{"compound": "LiNbO3-type ZnSnO3", "space_group": "R3c", "method": "HSE06", "calculated minimum direct band gap [eV]": 3.15, "calculated band gap in the presence of spin-orbit coupling [eV]": 3.14, "experimental value": "band gap = 3.4 eV"}
{"compound": "ScAlSe3", "space_group": "Pnma, #62", "method": "HSE06", "calculated minimum direct band gap [eV]": 2.68, "calculated band gap in the presence of spin-orbit coupling [eV]": 2.56}
{"compound": "Sr3Sn2O7", "space_group": "Cmc21", "method": "HSE06", "calculated minimum direct band gap [eV]": 4.26, "calculated band gap in the presence of spin-orbit coupling [eV]": 4.12}
{"compound": "Ba2NiPtO6", "space_group": "P21/m, #11", "method": "r2SCAN+U", "calculated minimum direct band gap [eV]": 1.50}
{"compound": "RbAlTiO4", "space_group": "Pna21", "method": "r2SCAN+rVV10", "calculated minimum direct band gap [eV]": 5.16}
{"compound": "Ba3Si6O12N2", "space_group": "R-3", "method": "HSE06", "calculated minimum direct band gap [eV]": 6.62}
{"compound": "CsAsO3", "space_group": "P21/c, #14", "method": "HSE06", "calculated minimum direct band gap [eV]": 5.68}
{"compound": "TlZnB5O10", "space_group": "P21/c, #14", "method": "HSE06", "calculated minimum direct band gap [eV]": 3.39}
{"compound": "pyrite-type ZnO2", "method": "HSE06", "calculated minimum direct band gap [eV]": 4.64, "D_calc [g cm⁻³]": 5.55, "signed distance to the hull of all other phases (positive above) [meV/atom]": 255, "experimental value": "density = 5.5 g/cm³"}
{"compound": "Sr5Cr2O7", "space_group": "Immm", "method": "HSE06", "calculated minimum direct band gap [eV]": 2.51}
{"compound": "kesterite Cu2CdGeS4", "method": "HSE06", "calculated minimum direct band gap [eV]": 1.67, "experimental value": "Cu2CdGeS4 (orthorhombic wurtzite-like, Pmn21): band gap = 2.05 eV (quoted from earlier experiment)"}
{"compound": "RbK2Li3Cu3(PO4)3", "space_group": "P1, #1", "method": "HSE06", "calculated minimum direct band gap [eV]": 4.60, "calculated band gap in the presence of spin-orbit coupling [eV]": 4.43, "D_calc [g cm⁻³]": 3.38, "signed distance to the hull of all other phases (positive above) [meV/atom]": 91}
{"compound": "CuScNb7TcO21", "space_group": "P1, #1", "method": "HSE06", "calculated minimum direct band gap [eV]": 2.15}
{"compound": "BaSrCuScO3Se", "space_group": "P4/nmm, #129", "method": "HSE06+D3", "calculated minimum direct band gap [eV]": 2.95, "D_calc [g cm⁻³]": 5.91}
{"compound": "H-LaBO3", "space_group": "P21/m", "method": "HSE06", "calculated minimum direct band gap [eV]": 6.59}
{"compound": "W3SeS5", "space_group": "Cc", "method": "HSE06", "calculated minimum direct band gap [eV]": 1.68}
{"compound": "ScInO3", "space_group": "Ibca, #73", "method": "HSE06", "calculated minimum direct band gap [eV]": 4.01, "calculated band gap in the presence of spin-orbit coupling [eV]": 4.01}
{"compound": "Ag2In2SF6", "space_group": "Fd-3m, #227", "method": "HSE06", "calculated minimum direct band gap [eV]": 0.97, "calculated band gap in the presence of spin-orbit coupling [eV]": 0.88}
{"compound": "Tl2TiF6", "space_group": "R-3m, #166", "method": "r2SCAN", "calculated minimum direct band gap [eV]": 4.28}
{"compound": "MgAl2O4", "space_group": "Cm, #8", "method": "HSE06", "calculated minimum direct band gap [eV]": 7.06}
{"compound": "AcSeF", "space_group": "P4/nmm, #129", "method": "HSE06", "calculated minimum direct band gap [eV]": 2.47, "calculated band gap in the presence of spin-orbit coupling [eV]": 2.25, "D_calc [g cm⁻³]": 7.98, "signed distance to the hull of all other phases (positive above) [meV/atom]": 23}
{"compound": "MoSi2-type OsAl2", "method": "r2SCAN+rVV10", "calculated minimum direct band gap [eV]": 1.48}
{"compound": "ordered Mg0.4Cd0.2Zn0.4S", "space_group": "P21, #4", "method": "HSE06", "calculated minimum direct band gap [eV]": 3.56}
{"compound": "1T-HfSe2", "space_group": "P-3m1, #164", "method": "HSE06", "calculated minimum direct band gap [eV]": 2.26, "calculated band gap in the presence of spin-orbit coupling [eV]": 0.96, "experimental value": "smallest direct gap = 2.02 eV (1T, reflectivity), band gap = 1.1 eV"}